Computed values

We ran HSE06+D3(BJ) on 1T-niobium diselenide (space group P-3m1, trigonal) (uniaxially strained by -2.4% along [11-20]) and found that its V/N is 19.6 Å³ per atom. Experimentally, unstrained NbSe2 (P-6m2) has a volume of 22.24 Å³/atom (diffraction). We ran r²SCAN on SnSi5Ge6 (space group P3m1, trigonal) and found that its V/N is 22.5 Å³ per atom.